In the lab, undoped MgMoO4 (C2/m) shows a band gap of 4.97 eV (single crystal, optical absorption edge). According to HSE12, silicon substituting for oxygen (next to 1 Mg and 2 Mo) in wolframite-type MgMoO₄ (space group P2/c, monoclinic) (1 in 16) has a theoretical max. energy gap near EF of 1.946 eV, a theoretical E_LUMO − E_HOMO of 1.946 eV, a net spin magnetisation per cell of 0.000 μ_B and a highest spin magnetic moment among all atomic sites of 0.931 μ_B.